Simulation summary

Ba2SrTi3O9 (P4mm), -2.4% (001) biaxial strain / DFT-PBEsol / calculated minimum direct energy gap 2.578 eV
Ba2Mn2Sb2O (P63/mmc), +1% biaxial strain in the (0001) plane / AM05 / calculated E_gap 0.00 eV; vs measured: unstrained Ba2Mn2Sb2O (P63/mmc): band gap = 0.59 eV (single crystal, transport gap)
SnC (R3m) / DFT (r2SCAN) / E_form 0.70 eV atom⁻¹
Ti4ZnSnC2 (P-6m2) / DFT-PBE / crystal density 5.719 g/cm3 / mean nearest-neighbour (NN) spacing 2.327 Å / unit-cell edge length a 3.122 Å / unit-cell parameter c 13.75 Å / Sn-site bond length averaged over the 6 nearest neighbours 2.972 Å
bromargyrite (AgBr) / PW91 / hole effective mass mh* harmonically averaged over directions 0.573 m0; vs measured: hole mass = 1.1 m_e
TiO2, sheet / DFT-PBE / EA 5.60 eV
VSnSe4 (P3m1) / PBE+D3(BJ) / DOS within ~0.2 eV of EF 0.424 states/eV per atom / spin polarization near EF 70.04 % / largest single-site spin moment (m_max) 1.266 μB
K2PtH6 (Fm-3m) / hybrid DFT (HSE06) / calculated minimum direct energy gap 5.188 eV